r2SCAN meta-GGA run on PtO(OH)2 in P212121 finished: formation enthalpy = -0.75 eV/atom
r2SCAN meta-GGA run on Bi4MnFe3O12 in Cc finished: atomic volume = 12.4 Å^3/atom
HSE06 hybrid DFT run on VO in P6₃/mmc finished: magnetic moment = 0.00 μB/atom
r2SCANh run on TeO₃ in C2/c finished: theoretical energy band gap = 2.81 eV; vs measured: TeO3 (R-3c): optical gap 3.1 eV (at an unstated temperature, by diffuse reflectance)
DFT (PBEsol) run on TmTe₂ in P4/nmm finished: K0 = 67 GPa
r2SCAN meta-GGA run on Mg₂Au in Pnma finished: density = 7.20 g/cm^3, decomposition energy (negative if stable) = -10 meV/atom, cohesive energy per atom = 2.79 eV/atom, density of states at the Fermi level = 0.34 per eV per atom
r2SCAN+U+rVV10 run on TiN₂O₆ in P2₁ finished: magnetic moment = 0.00 μB/atom
r2SCAN+rVV10 run on BiMoO₄ in Pnna (remark: the magnetic order is undecided) finished: max. atomic moment = 0.47 μB, magnetization = 0.13 T, modulus of the electron spin polarization P(EF) = 75 %, energy of the lowest non-ferromagnetic order relative to the ferromagnetic state = 2 meV per magnetic atom
r2SCAN meta-GGA run on Fe₃Ni₄ (110) surface in I4/mmm finished: workfunction = 4.92 eV
r2SCAN+rVV10 run on Cd₃TeO₅ in P1̄ finished: atomic volume = 14.2 Å^3/atom
r2SCAN meta-GGA run on Ti₃ZnN (011) surface in Cmcm finished: surface energy σ = 2.11 J/m^2
r2SCAN meta-GGA run on FePt in Imma finished: formation enthalpy = -0.33 eV/atom; vs measured: FePt (P4/mmm): formation enthalpy -46 kJ/mol (high-temperature direct synthesis calorimetry)
r2SCAN meta-GGA run on PtGa in P213, (100) surface finished: workfunction = 4.62 eV
r2SCAN meta-GGA run on Mn₅NiSi₆ in P2₁ finished: shear modulus G = 110 GPa, Young's modulus = 275 GPa
r2SCAN meta-GGA run on Fe₃Ni₂Cu₃ in P2/m (remark: the magnetic order is undecided) finished: magnetic moment = 1.22 μB/atom
r2SCAN+rVV10 run on BiGa2O5 in P21/c finished: density = 7.93 g/cm^3, decomposition energy (negative if stable) = 46 meV/atom, cohesive energy per atom = 4.59 eV/atom